DFT results

We ran HSE06 on wolframite-type magnesium tungsten oxide (P2/c, monoclinic) (-1% biaxial strain parallel to (001)) and found that its lattice constant a is 4.644 Å, its lattice constant b is 5.628 Å, its lattice constant c is 4.951 Å, its density is 6.986 g/cm³, its mean distance to the nearest neighbour is 1.863 Å and its shortest distance from O to its first shell of neighbours is 1.779 Å. In experiments on MgWO4 (wolframite, P2/c), a = 4.689, b = 5.675, c = 4.928 Å (powder x-ray diffraction, on the paper's own axes). In experiments on unstrained MgWO4 (P2/c), the density is 6.89 g/cm³.
We ran r2SCAN on LuCuO<sub>2</sub> (P6<sub>3</sub>/mmc, hexagonal) and found that its lattice constant a is 3.427 Å, its lattice constant c is 11.38 Å, its density is 7.762 g/cm³, its mean distance to the nearest neighbour is 1.919 Å, its shortest distance from Lu to its first shell of neighbours is 2.231 Å and its longest distance from Lu to its first shell of neighbours is 2.231 Å.
We ran HSE06 on ZrTiPt<sub>2</sub>Si<sub>2</sub> (P-4m2, tetragonal) and found that its lattice constant a is 4.222 Å, its lattice constant c is 5.975 Å, its density is 9.130 g/cm³, its mean distance to the nearest neighbour is 2.572 Å and its mean distance from Pt to its 8 nearest neighbours is 2.587 Å.
When Cu<sub>2</sub>TeBr<sub>6</sub> (R-3, rhombohedral) is calculated with HSE06+D3, the lattice constant a is 6.854 Å, the lattice constant c is 19.96 Å, the density is 4.504 g/cm³, the mean distance to the nearest neighbour is 2.415 Å, the shortest distance from Te to its first shell of neighbours is 2.725 Å and the longest distance from Te to its first shell of neighbours is 2.725 Å.
We ran r2SCAN on stannite Cu<sub>2</sub>CdSiTe<sub>4</sub> and found that its lattice constant a is 6.148 Å, its lattice constant c is 11.86 Å, its density is 5.764 g/cm³ and its mean distance to the nearest neighbour is 2.596 Å. In experiments on Cu2CdSiTe4 (I-42m), a = 6.073 Å (tetragonal) and the density is 5.8811 g/cm³ (tetragonal, calculated from X-ray cell).
When HfTeHI (Cm, monoclinic) is calculated with HSE06+D3, the lattice constant a is 3.714 Å, the lattice constant c is 22.50 Å, the density is 8.044 g/cm³, the mean distance to the nearest neighbour is 2.519 Å and the mean distance from Te to its 6 nearest neighbours is 2.883 Å.
We ran r2SCAN on In<sub>3</sub>GaN<sub>4</sub> (I-42m, tetragonal) and found that its lattice constant a is 4.883 Å, its lattice constant c is 9.721 Å, its density is 6.737 g/cm³, its mean distance to the nearest neighbour is 2.041 Å, its shortest distance from In to its first shell of neighbours is 2.158 Å and its longest distance from In to its first shell of neighbours is 2.174 Å.
We ran r2SCAN on BaPdO<sub>3</sub> (P6<sub>3</sub>mc, hexagonal) (uniaxial strain ε = +1.2% along [11-20]) and found that its lattice constant a is 5.720 Å, its lattice constant c is 5.320 Å, its density is 6.377 g/cm³, its mean distance to the nearest neighbour is 2.160 Å, its shortest distance from O to its first shell of neighbours is 2.008 Å and its longest distance from O to its first shell of neighbours is 2.021 Å.
When La<sub>2</sub>Ni<sub>2</sub>GeSi (P-6m2, hexagonal) is calculated with PBEsol, the lattice constant a is 4.051 Å, the lattice constant c is 8.534 Å, the density is 6.791 g/cm³ and the mean distance to the nearest neighbour is 2.609 Å.
We ran PBEsol on Pt<sub>2</sub>NiGe (Fmmm, orthorhombic) and found that its lattice constant a is 7.311 Å, its lattice constant b is 7.674 Å, its lattice constant c is 7.799 Å, its density is 15.83 g/cm³ and its mean distance to the nearest neighbour is 2.492 Å.
We ran r²SCAN+D3(BJ) on SbS2 (C2/m) and found that its lattice constant a is 13.68 Å, its lattice constant b is 3.923 Å, its lattice constant c is 5.498 Å, its density is 4.434 g/cm³, its mean distance to the nearest neighbour is 2.320 Å and its β of the conventional cell is 109.2 °.
We ran r2SCAN on PdAuCuIn (Pmmm, orthorhombic) and found that its lattice constant a is 3.863 Å, its lattice constant b is 3.961 Å, its lattice constant c is 4.187 Å, its density is 12.49 g/cm³ and its mean distance to the nearest neighbour is 2.766 Å.
When MgCdHgSeTe<sub>2</sub> (P1, triclinic) is calculated with HSE06, the lattice constant a is 14.94 Å, the lattice constant b is 4.522 Å, the lattice constant c is 6.344 Å, the density is 5.742 g/cm³, the mean distance to the nearest neighbour is 2.702 Å and the mean distance from Cd to its 4 nearest neighbours is 2.789 Å.
We ran r²SCAN+D3(BJ) on 1T-zirconium ditelluride and found that its lattice constant a is 3.986 Å, its lattice constant c is 6.708 Å, its density is 6.233 g/cm³, its mean distance to the nearest neighbour is 2.902 Å, its shortest distance from Zr to its first shell of neighbours is 2.902 Å and its longest distance from Zr to its first shell of neighbours is 2.902 Å. As measured, ZrTe2 (P-3m1) has a = 3.95, c = 6.63 Å (octahedral, metal-rich sample) and a density of 6.38 g/cm³.
We ran r2SCAN on otavite (CdCO3) (R-3c) (at 6 GPa) and found that its lattice constant a is 4.936 Å, its lattice constant c is 15.61 Å, its density is 5.218 g/cm³, its mean distance to the nearest neighbour is 1.481 Å, its shortest distance from Cd to its first shell of neighbours is 2.262 Å and its longest distance from Cd to its first shell of neighbours is 2.262 Å. Measurements on CdCO3 (R-3c) at ambient pressure find a = 4.92, c = 16.296 Å (X-ray powder diffraction). Measurements on CdCO3 (otavite, R-3c) at ambient pressure find a density of 4.96 g/cm³ (synthetic).
We ran r2SCAN on Sn<sub>5</sub>Ge<sub>2</sub>Si<sub>3</sub> (Imm2, orthorhombic) and found that its lattice constant a is 4.252 Å, its lattice constant b is 4.276 Å, its lattice constant c is 30.47 Å, its density is 4.934 g/cm³ and its mean distance to the nearest neighbour is 2.580 Å.
When Rb4Li2BiSb (Amm2) (+3% uniaxial strain along [001]) is calculated with HSE06, the lattice constant a is 6.474 Å, the lattice constant b is 11.16 Å, the lattice constant c is 9.119 Å, the density is 3.462 g/cm³, the mean distance to the nearest neighbour is 3.239 Å and the shortest distance from Sb to its first shell of neighbours is 2.703 Å.
We ran r2SCAN on PbSn3Te3Se (Amm2) and found that its lattice constant a is 4.458 Å, its lattice constant b is 12.66 Å, its lattice constant c is 9.095 Å, its density is 6.630 g/cm³ and its mean distance to the nearest neighbour is 3.030 Å.
We ran PBEsol on Zr<sub>3</sub>PtNi<sub>2</sub>Zn<sub>3</sub> (P-62m, hexagonal) and found that its lattice constant a is 6.920 Å, its lattice constant c is 3.423 Å, its density is 9.151 g/cm³ and its mean distance to the nearest neighbour is 2.596 Å.
We ran r2SCAN on TiZr2Ag (Cmmm) and found that its lattice constant a is 4.382 Å, its lattice constant b is 4.393 Å, its lattice constant c is 8.342 Å, its density is 6.992 g/cm³, its mean distance to the nearest neighbour is 3.012 Å and its mean distance from Ti to its 12 nearest neighbours is 3.035 Å.
We ran HSE06 on cesium lead tribromide (CsPbBr<sub>3</sub>) (R-3c, rhombohedral) (+1.5% biaxial strain parallel to (0001)) and found that its lattice constant a is 8.583 Å, its lattice constant c is 19.72 Å, its density is 4.591 g/cm³, its mean distance to the nearest neighbour is 3.167 Å, its shortest distance from Pb to its first shell of neighbours is 3.025 Å and its longest distance from Pb to its first shell of neighbours is 3.025 Å. When unstrained CsPbBr3 (orthorhombic, Pnma) is measured, the density is 4.86 g/cm³.
When La<sub>2</sub>HfO<sub>5</sub> (Cmcm, orthorhombic) is calculated with r2SCAN, the lattice constant a is 4.194 Å, the lattice constant b is 12.03 Å, the lattice constant c is 11.14 Å, the density is 6.338 g/cm³ and the mean distance to the nearest neighbour is 2.158 Å.
We ran r2SCAN on Ba<sub>4</sub>SeTe<sub>3</sub> (Pmmm, orthorhombic) and found that its lattice constant a is 4.913 Å, its lattice constant b is 6.976 Å, its lattice constant c is 9.859 Å, its density is 4.969 g/cm³, its mean distance to the nearest neighbour is 3.443 Å and its shortest distance from Te to its first shell of neighbours is 3.465 Å.
When Pb<sub>5</sub>S<sub>3</sub>Se<sub>2</sub> (R-3m, rhombohedral) (uniaxial strain ε = -3% along [0001]) is calculated with r2SCAN, the lattice constant a is 4.326 Å, the lattice constant c is 50.87 Å, the density is 7.794 g/cm³, the mean distance to the nearest neighbour is 3.011 Å, the shortest distance from S to its first shell of neighbours is 2.988 Å and the longest distance from S to its first shell of neighbours is 2.992 Å.
When anatase-type ZrO2 (I41/amd) is calculated with r2SCAN, the lattice constant a is 4.015 Å, the lattice constant c is 10.71 Å, the density is 4.741 g/cm³, the mean distance to the nearest neighbour is 2.074 Å, the shortest distance from O to its first shell of neighbours is 2.074 Å and the longest distance from O to its first shell of neighbours is 2.155 Å. In the lab, ZrO2 (α, monoclinic, P21/c) shows a density of 5.68 g/cm³ (293 K).
When CrB-type vanadium monoboride (-1.2% biaxial strain parallel to (100)) is calculated with r2SCAN, the lattice constant a is 3.050 Å, the lattice constant b is 7.909 Å, the lattice constant c is 2.922 Å, the density is 5.819 g/cm³, the mean distance to the nearest neighbour is 1.993 Å and the shortest distance from B to its first shell of neighbours is 1.771 Å. Experiment gives VB (Cmcm) a = 3.06, b = 8.048, c = 2.972 Å (on the paper's own axes). Experiment gives unstrained VB (CrB type, Cmcm) a density of 5.44 g/cm³ (pycnometry).
When As2Se3 (C2/m) is calculated with r²SCAN+D3(BJ), the lattice constant a is 13.63 Å, the lattice constant b is 3.731 Å, the lattice constant c is 9.466 Å, the density is 5.356 g/cm³, the mean distance to the nearest neighbour is 2.484 Å and the β of the conventional cell is 94.94 °. As measured, it has a = 13.37, b = 3.73, c = 9.31 Å (powder, diffraction, on the paper's own axes). As measured, As2Se3 (amorphous) has a density of 4.55 g/cm³.
We ran r2SCAN on trigonal ordered HgS<sub>0.25</sub>Se<sub>0.25</sub>Te<sub>0.5</sub> (P3m1) and found that its lattice constant a is 4.465 Å, its lattice constant c is 14.63 Å, its density is 7.684 g/cm³ and its mean distance to the nearest neighbour is 2.700 Å.
When α-cristobalite silicon dioxide (P4<sub>1</sub>2<sub>1</sub>2, tetragonal) is calculated with HSE06, the lattice constant a is 5.074 Å, the lattice constant c is 7.095 Å, the density is 2.185 g/cm³, the mean distance to the nearest neighbour is 1.608 Å, the shortest distance from O to its first shell of neighbours is 1.608 Å and the longest distance from O to its first shell of neighbours is 1.609 Å. Experimentally, it has a = 4.973, c = 6.95 Å (low-cristobalite, X-ray diffraction) and a density of 2.26 g/cm³ (cristobalite, X-ray density, phase in fly ash sintered at 1200 C, X-ray diffraction).
When Zn4SSe2Te (I-42m) (-2% uniaxial strain along [001]) is calculated with r2SCAN, the lattice constant a is 5.753 Å, the lattice constant c is 11.17 Å, the density is 5.203 g/cm³, the mean distance to the nearest neighbour is 2.408 Å, the shortest distance from Te to its first shell of neighbours is 2.609 Å and the longest distance from Te to its first shell of neighbours is 2.609 Å.
When FrAgS (Cmcm, orthorhombic) is calculated with r2SCAN, the lattice constant a is 7.248 Å, the lattice constant b is 9.029 Å, the lattice constant c is 6.536 Å, the density is 5.636 g/cm³, the mean distance to the nearest neighbour is 2.792 Å and the mean distance from Ag to its 2 nearest neighbours is 2.366 Å.
When RbMgAsCl<sub>6</sub> (P312, trigonal) is calculated with HSE06, the lattice constant a is 6.528 Å, the lattice constant c is 7.404 Å, the density is 2.415 g/cm³, the mean distance to the nearest neighbour is 2.595 Å and the mean distance from Cl to its 2 nearest neighbours is 2.506 Å.